GGA-PBEsol run on Fe4Ni in Fmmm, -1% biaxial strain in the (001) plane finished: electronic density of states near the Fermi level (within about 0.2 eV) = 1.063 states/eV per atom, spin polarization near E_F = 9.07 %, highest spin moment of any atom = 2.289 μB, total energy per atom referenced to zero strain = 2.831 meV atom⁻¹, average in-plane normal stress (+ tensile, − compressive) = -4.055 GPa
MACE-MPA-0 (machine-learned potential) run on GaAl2BN4 in P3m1 finished: enthalpy of formation = -0.89 eV per atom
GGA-PBEsol run on orthorhombic KLaRu2O6 in Amm2, +2.4% isotropic strain within the (001) plane finished: lowest optical-branch frequency at the BZ center (negative for an imaginary mode) = 102.3 cm^-1
GGA-PBEsol run on hexagonal YMg3Si2 in P6/mmm finished: computed energy band gap = 0.00 eV
GGA-PBEsol run on orthorhombic NbPtSi2 in Pmmm finished: electronic density of states near the Fermi level (within about 0.2 eV) = 0.568 states/eV per atom, Fermi velocity averaged over the Fermi surface = 4.962 10⁵ m/s
GGA-PBEsol run on AuHg in P63/mmc finished: mean atomic volume = 22.3 A^3/atom
PET-MAD-S 1.6 (machine-learned potential) run on rhombohedral Sn3PtS8 in R-3m finished: enthalpy of formation = -0.51 eV per atom
GGA-PBE run on monoclinic SnSiO4 in C2, ε_[001] = +2%, uniaxial finished: mean atomic volume = 17.9 A^3/atom
PET-OMat-S (machine-learned potential) run on rhombohedral MgScGaO4 in R3m finished: mean atomic volume = 11.6 A^3/atom
WC run on BiGaTe3, sheet, on the lattice of BiSbTe3 (remark: doubtful) finished: conduction band minimum below the vacuum level = 4.39 eV
PBE+U run on monoclinic LiMn2N2F2 in Cm, -0.5% isotropic strain within the (001) plane (remark: not the ground state; doubtful) finished: electron band mass = 0.97 m0
r2SCAN meta-GGA run on tetragonal Pb2ZrNbO6 in P4/mmm, Pmmm initial structure finished: mass per unit volume = 8.295 g/cm3, average nearest-neighbor distance = 2.210 Å, lattice constant a = 4.111 Å, unit-cell edge length c = 8.227 Å, smallest separation between any lead atom and another atom = 2.906 Å
revPBE run on hexagonal Na6PBi in P-6m2 finished: computed energy band gap = 0.00 eV
GGA-PBEsol run on open-framework Si (Si24) in Cmcm, +1.5% isotropic strain within the (100) plane finished: lattice constant a = 3.799 Å, lattice parameter b = 10.85 Å, unit-cell edge length c = 12.85 Å, mass per unit volume = 2.113 g/cm3, average nearest-neighbor distance = 2.360 Å, minimum first-shell coordination distance d_min of Si = 2.358 Å; vs measured: Si (Cmcm): a = 3.815, b = 10.684, c = 12.628 Å (single crystal, 100 K, single-crystal X-ray diffraction, on the paper's own axes); unstrained Si (Si24, Cmcm): density = 2.163 g/cm³
MACE-MPA-0 (machine-learned potential) run on YBaCuFeO5 in P4mm, +1.5% uniaxial strain along [001] (remark: doubtful: it relaxed to a cell whose proportions differ from the given one's by over 8%) finished: total energy per atom referenced to zero strain = 0.802 meV atom⁻¹, stress along the uniaxial loading direction (positive for tension) = 1.262 GPa
DFT-LDA run on CuAu-ordered Ga2AsP in P-4m2, +3% biaxial strain in the (001) plane finished: computed minimum direct band gap = 0.177 eV; vs measured: GaP0.5As0.5 (alloy, F-43m): smallest direct gap = 2.04 eV (polycrystal, 1e+17 carriers per cm³, 300 K, electroreflectance)